| Crystal | Symmetry | System | Functional | Result | experiment |
|---|---|---|---|---|---|
| Ir (iridium) | - | shear strain of +4.5% between the [001] and [110] directions | DFT (r2SCAN) | D(E) averaged from about 0.2 eV below to about 0.2 eV above EF 0.885 states/eV per atom; average electron speed at the Fermi level 8.034 10⁵ m/s; direction-averaged Drude plasma frequency 10.82 eV; product of resistivity and electron mean free path, averaged over directions 3.702 10⁻¹⁶ Ω m²; strain energy per atom 25.14 meV atom⁻¹; shear stress τ 12.62 GPa | Ir (Fm-3m): product of resistivity and mean free path = 3.8 10⁻¹⁶ Ω m² (film, 295 K, by Fuchs' model, Fuchs-Sondheimer fit of resistivity against thickness) |
| ZrCo2Si2 | No. 139 | at 10 GPa | DFT (LDA) | D(E) averaged from about 0.2 eV below to about 0.2 eV above EF 0.462 states/eV per atom | - |